DFT results

Formula	Symmetry	Theory	Remark	Cell volume per atom [Å^3/atom]	lab value
TlSbO4	Cmmm	PBEsol	-	13.3	-
hexagonal CaHgO<sub>2</sub>	P6<sub>3</sub>/mmc	HSE06	-	17.5	-
triclinic KMgSbBr<sub>5</sub>Cl	P1	HSE06	-	34.8	-
tetragonal VGa<sub>3</sub>	I4/mmm	PET-OMat-S (machine-learned potential)	-	14.9	-
monoclinic Pt<sub>4</sub>AuSn	P2<sub>1</sub>/m	PBEsol	-	16.1	-
Zn8S6TeSe	Pm	r²SCAN	-	21.0	-
orthorhombic Te	P2<sub>1</sub>2<sub>1</sub>2<sub>1</sub>	PBEsol	-	34.4	Te (P3121): volume 34.00 Å³/atom (diffraction)
tetragonal La<sub>2</sub>Os<sub>4</sub>Ga<sub>3</sub>CuC<sub>2</sub>	I4mm	r²SCAN	-	15.9	-
scheelite DyVO<sub>4</sub>	-	PET-OMat-S (machine-learned potential)	-	12.2	DyVO4 (I41/amd): volume 13.34 Å³/atom (diffraction)
monoclinic Mn<sub>2</sub>Fe<sub>2</sub>Co	Cm	r²SCAN	-	10.1	-
monoclinic SnSiGe<sub>4</sub>C<sub>2</sub>	Pm	PET-OMat-S (machine-learned potential)	-	17.1	-
cubic ScTiRu<sub>6</sub>B	F-43m	r²SCAN	-	13.8	-
LaInO3	Imma	PBEsol	-	13.9	LaInO3 (Pnma): volume 13.97 Å³/atom (295 K, diffraction)
tetragonal Hf<sub>4</sub>MoWSi<sub>4</sub>	P4/m	OFR2	-	16.3	-
orthorhombic MoO<sub>2</sub>Cl<sub>2</sub>	Pmc2<sub>1</sub>	rVV10	-	24.3	-
Ti3Pd4Sb4	I-42m	HSE06	-	20.8	-
monoclinic Zn<sub>2</sub>HfO<sub>4</sub>	C2/m	HSE06	-	12.8	-
monoclinic BaAgAlSn<sub>2</sub>	C2	PBEsol	-	26.1	-
triclinic K<sub>2</sub>Al<sub>2</sub>SeS<sub>3</sub>	P1	r²SCAN	-	27.6	-
tetragonal Rh<sub>2</sub>In<sub>2</sub>Sn	P4/mbm	MACE-MPA-0 (machine-learned potential)	-	19.3	-
tetragonal CsReO<sub>4</sub>	I4<sub>1</sub>/amd	PBEsol	-	21.3	-
orthorhombic LuScO<sub>3</sub>	Pnma	r2SCAN+rVV10	-	11.8	-
orthorhombic TaW<sub>3</sub>Nb	Fmm2	r²SCAN	-	16.6	-
tetragonal BaPd<sub>2</sub>P<sub>4</sub>	I4/mmm	rVV10	-	20.7	-
Y3MnAl3Ge2	P-62m	PET-OMat-S (machine-learned potential)	not the ground state	19.7	-
orthorhombic Pb<sub>4</sub>S<sub>3</sub>Se	Pmmn	r²SCAN	-	27.4	-
tetragonal Ga<sub>4</sub>PAs<sub>2</sub>Sb	I-4	GFN1-xTB (tight binding)	-	24.7	-
monoclinic Ba<sub>4</sub>Zn<sub>2</sub>N<sub>2</sub>AsP	Pm	HSE06	-	25.6	-
tetragonal VNi<sub>4</sub>Si<sub>3</sub>	P4/mmm	PBEsol	-	11.1	-
Ca2PbSnO6	P21/c	SevenNet-0+D3(BJ) (machine-learned potential)	-	13.2	-
Pb4STeSe2	P21/m	GFN1-xTB (tight binding)	-	26.1	-
tetragonal WRuNi<sub>2</sub>	P4/mmm	PBEsol	-	12.4	-